Computed values

Within r2SCAN+rVV10, Ba3Sr3Sb4As2 in P-62m, hexagonal is found to have a cell volume per atom of 37.8 Å³ per atom.
ScGeO in P4/nmm, tetragonal was studied in r2SCAN, where its cell volume per atom equals 15.6 Å³ per atom.
Cs2LaBiS4 in P2/m, monoclinic was studied in r2SCAN+rVV10, where its cell volume per atom equals 31.2 Å³ per atom.
Within r2SCAN, Li6Sr3Pb5 in Immm, orthorhombic is found to have a cell volume per atom of 26.0 Å³ per atom.
Cs2PtH4 in P42/mnm, tetragonal was studied in r2SCAN, where its cell volume per atom equals 24.1 Å³ per atom.
Within r2SCAN, Au2ZnGa2 in P-3m1, trigonal is found to have a cell volume per atom of 17.8 Å³ per atom.
Within r2SCAN, CuZnAl in P21/m, monoclinic is found to have a cell volume per atom of 13.4 Å³ per atom.
Ni2CoSi in P21/m, monoclinic was studied in r2SCAN, where its cell volume per atom equals 10.6 Å³ per atom.
Within r2SCAN, LaPt2Ge in Cmcm, orthorhombic is found to have a cell volume per atom of 20.7 Å³ per atom.
Ni3RhZn in P21/m, monoclinic was studied in r2SCAN, where its cell volume per atom equals 11.7 Å³ per atom.
Rb3KAg2H6 in P-3m1, trigonal was studied in r2SCAN, where its cell volume per atom equals 23.1 Å³ per atom.
Within r2SCAN, Fe8Al3 in R-3m is found to have a cell volume per atom of 12.2 Å³ per atom.
CsNaCoI4 in P21/m, monoclinic was studied in r2SCAN+U+rVV10, where its cell volume per atom equals 40.3 Å³ per atom.
ZrTiIn2 in P4/mmm, tetragonal was studied in r2SCAN, where its cell volume per atom equals 20.7 Å³ per atom.
In the lab, KIr4O8 (I4/m) shows a volume of 12.23 Å³/atom (110 K, diffraction). Within r2SCAN, hollandite-type KIr4O8 in C2/m, monoclinic is found to have a cell volume per atom of 12.5 Å³ per atom.
Within r2SCAN, K2TiSnO4 in Pmmn, orthorhombic is found to have a cell volume per atom of 17.7 Å³ per atom.
Y8SiTe4S3 in R-3m, rhombohedral was studied in r2SCAN+rVV10, where its cell volume per atom equals 25.3 Å³ per atom.
Within r2SCAN, Li5Ce5Si4N12 in P-4b2, tetragonal is found to have a cell volume per atom of 12.8 Å³ per atom.
Within r2SCAN, TiMnCo2Ir2Al2 in P-4m2 is found to have a cell volume per atom of 13.1 Å³ per atom.
Ca3Ni2Rh2As4 in P-3m1, trigonal was studied in r2SCAN, where its cell volume per atom equals 19.3 Å³ per atom.
Within r2SCAN+rVV10, BaAu6Bi2 in Immm is found to have a cell volume per atom of 24.6 Å³ per atom.
MgInSn6 in P4/mmm, tetragonal was studied in r2SCAN, where its cell volume per atom equals 26.3 Å³ per atom.
Within r2SCAN, KBaPdH3 in P63/mmc, hexagonal is found to have a cell volume per atom of 18.5 Å³ per atom.
Within r2SCAN, V2PdPt3 in Pmm2, orthorhombic is found to have a cell volume per atom of 14.5 Å³ per atom.